When the Ag-In compound AgIn (R-3m, no. 166) is calculated with optB88-vdW, the DOS within ~0.2 eV of EF is 0.371 states/eV per atom, the avg. Fermi velocity vF is 11.67 10⁵ m/s and the relative energy vs. the P4/mmm polymorph is 0.66 meV/atom.
When the titanium indium nitride Ti3InN4 (Pm-3m, no. 221) is calculated with LDA, the DOS within ~0.2 eV of EF is 0.450 states/eV per atom.
As measured, unstrained Ni (Fm-3m) has an ordered moment of 0.6 μB (for Ni, reduced to saturation at 0 K). We ran GGA-PBE on Ni (Fm-3m) (-0.8% uniaxial strain along [001]) and found that its DOS within ~0.2 eV of EF is 1.546 states/eV per atom, its avg. Fermi velocity vF is 3.024 10⁵ m/s, its spin polarization near the Fermi level is -78.36 % and its maximum local spin moment is 0.642 μ_B.
When the W-Pt compound W4Pt3 (I4mm, no. 107) is calculated with r²SCAN+rVV10, the DOS within ~0.2 eV of EF is 0.569 states/eV per atom.
When NaS2 (P63/mmc) is calculated with RPBE+D3, the DOS within ~0.2 eV of EF is 1.024 states/eV per atom and the relative energy vs. the I-42d polymorph is 937.6 meV/atom.
We ran r²SCAN+D3(BJ) on Ga2PSb (P3m1, no. 156) (+2% biaxial strain in the (0001) plane) and found that its DOS within ~0.2 eV of EF is 0.040 states/eV per atom.
We ran PBE+SOC on a 2D sheet of titanium(IV) selenide (TiSe2) (on the lattice of GeSe2) and found that its DOS within ~0.2 eV of EF is 0.232 states/eV per atom.
We ran GGA-PBE on the La-Zn compound LaZn5 (P6/mmm, no. 191) (on the lattice of ErZn5) (remark: doubtful) and found that its DOS within ~0.2 eV of EF is 0.394 states/eV per atom.